{"formula": "MoPtMn2", "sg": "F-43m", "xc": "AM05", "magnetic moment per atom [μ_B/atom]": 1.18}
{"formula": "Al2Co3GeO8", "sg": "Imm2, orthorhombic", "case": "under uniaxial strain of -0.75% in the [100] direction", "xc": "DFT (PBEsol)", "magnetic moment per atom [μ_B/atom]": 0.10}
{"formula": "FeTaS2Te2", "sg": "P-6m2", "xc": "DFT-LDA", "magnetic moment per atom [μ_B/atom]": 0.17}
{"formula": "MnZn", "sg": "Pm-3m, cubic", "case": "fixed AgZn cell", "xc": "revPBE", "magnetic moment per atom [μ_B/atom]": 1.89}
{"formula": "MgZnFe2F10", "sg": "C2", "xc": "PBE0", "remark": "not the ground state", "magnetic moment per atom [μ_B/atom]": 0.71}
{"formula": "GdGeNaO4", "sg": "Pnma, orthorhombic", "xc": "PBE+U", "magnetic moment per atom [μ_B/atom]": 1.00, "measured": "saturation moment per atom = 1.01 μB (polycrystal, in a saturating field, 0.4 K, saturation magnetisation in fields up to 7 T)"}
{"formula": "Fe4Mn", "sg": "I4/mmm, tetragonal", "case": "ε_biax = +1% in the (001) plane", "xc": "WC", "remark": "doubtful", "magnetic moment per atom [μ_B/atom]": 1.39}
{"formula": "TlZnCoF6", "sg": "P-31c", "xc": "PBE+U", "magnetic moment per atom [μ_B/atom]": 0.00}
{"formula": "C2ErNb", "sg": "R-3m, rhombohedral", "xc": "DFT (PBEsol)", "magnetic moment per atom [μ_B/atom]": 0.69}
{"formula": "Co5Fe6Ni", "sg": "Cmmm, orthorhombic", "case": "ε_biax = -1% in the (001) plane", "xc": "DFT (r2SCAN)", "magnetic moment per atom [μ_B/atom]": 2.32}
{"formula": "MnNa2O3", "sg": "C2/m, monoclinic", "xc": "HSEsol", "remark": "not the ground state", "magnetic moment per atom [μ_B/atom]": 0.50}
{"formula": "CsCl-type AlFe", "xc": "DFT (PBE)", "magnetic moment per atom [μ_B/atom]": 0.37}
{"formula": "CdMg4NiO6", "sg": "P2/m, monoclinic", "xc": "mBJ", "magnetic moment per atom [μ_B/atom]": 0.17}
{"formula": "rock-salt EuS", "xc": "DFT (PBE)", "magnetic moment per atom [μ_B/atom]": 3.48, "measured": "saturation moment per atom = 3.45 μB (extrapolated to 0 K)"}
{"formula": "NiAu", "sg": "P4/mmm", "case": "spins alternating (001) planes", "xc": "DFT (PBE)", "remark": "doubtful", "magnetic moment per atom [μ_B/atom]": 0.00}
{"formula": "CaSb12V4", "sg": "Im-3, cubic", "xc": "DFT (PBE)", "magnetic moment per atom [μ_B/atom]": 0.55}